DFT results

Q: What does GGA-PBE give for NiSi2 (space group P-3m1)?
A: The volume is 12.8 Å³/atom.
When NiSi2 (Fm-3m) is measured, the volume is 13.17 Å³/atom (diffraction).

Q: What does GGA-PBEsol give for orthorhombic IrGe (space group Pnma)?
A: The volume is 15.5 Å³/atom.
In experiments on IrGe (Pnma), the volume is 15.37 Å³/atom (diffraction).